compound	space group	system	method	remark	formation energy [eV/atom]	experiment
SnGeHfZrO6	R3m	-	PBE	-	-2.48	-
Pt2Co3Si10	R-3m	-	r2SCAN	-	-0.42	-
NiCu2Al	Cmmm	-	PBE	-	-0.17	-
Pb2Zr2P3Cl3	P-6m2	-	PET-MAD-S 1.6 (machine-learned potential)	-	-0.82	-
ordered W0.75Mo0.25O3	P4/mmm	-	LAK	doubtful: it includes the strain energy of another functional's geometry	-2.26	-
Ca2In3As3	P4mm	-	SevenNet-l3i5 (machine-learned potential)	-	-0.43	-
In3Cu5O4	C2	-	PBEsol	-	-0.45	-
MgCd3Zn4O8	P3m1	-	revPBE+D3(BJ)	doubtful: it includes the strain energy of another functional's geometry	-1.38	-
Mg5Cd2O7	C2/m	-	r2SCAN	-	-2.40	-
ZrSiC2	R3m	-	PET-MAD-S 1.6+D3(BJ) (machine-learned potential)	-	-0.05	-
CrN (chromium nitride)	P6_3mc	-	PBE	doubtful: it includes the strain energy of another functional's geometry	-0.57	CrN (Fm-3m): formation enthalpy = -117.2 kJ/mol (298 K)
HfZr2TiSi4	Pm	-	PET-OMat-S (machine-learned potential)	-	-0.85	-
CoPtNi6	Fm-3m	-	WC	doubtful: it includes the strain energy of another functional's geometry	-0.01	-
SnSc2Se4	-	sheet	rev-vdW-DF2	-	-1.28	-
Sn2CSi5	Cmm2	-	PBEsol	-	0.34	-
GeSi5	P3m1	-	r2SCAN	doubtful: it includes the strain energy of another functional's geometry	0.01	-
SrBiCuO3	Cmcm	-	PBE	-	-1.34	-
NaNbO3	Amm2	-	LDA	-	-2.89	NaNbO3 (Pbcm): formation enthalpy = -1315.9 kJ/mol, or -2.7277 eV/atom (298 K)
TiTaAl2	C2/m	-	LDA	-	-0.34	-
Ge2Bi2Te5	Cm	-	MACE-MPA-0 (machine-learned potential)	-	-0.15	Ge2Bi2Te5 (P-3m1): formation enthalpy = -210 kJ/mol (powder, 298 K, EMF of concentration cells)
ordered GaSe0.5S0.5	P3m1	-	LDA	doubtful: it includes the strain energy of another functional's geometry	-0.65	-
ReSSe	P-6m2	-	rSCAN	doubtful: it includes the strain energy of another functional's geometry	-0.22	-
ScBiO2Se	I4mm	-	PBE	-	-1.89	-
Li4CoCuIn2	R3m	-	MACE-MPA-0 (machine-learned potential)	-	-0.12	-
NaCrO2	C2/m	-	LDA	doubtful: it includes the strain energy of another functional's geometry	-2.16	NaCrO2 (R-3m): formation enthalpy = -876.5 kJ/mol (298 K, Kubaschewski's thermochemical tables)
SnWO5	I4mm	-	optB88-vdW	-	-1.77	-
Na3Mn2Ag2O6	P-31m	-	PBE+U	-	-1.26	-
ordered InAs0.25Sb0.75	P-4m2	-	SevenNet-l3i5 (machine-learned potential)	-	-0.14	-
WTaS2Se2	P-6m2	-	r2SCAN	doubtful: it includes the strain energy of another functional's geometry	-0.86	-
ordered Mg0.5Zn0.5O	P3m1	P3m1 order with 33% unlike pairs	PBEsol	-	-2.10	-
GaHf2NbO8	I-4	-	r2SCAN	-	-3.17	-
NaLiSb2F12	R-3m	-	PBEsol	-	-2.54	-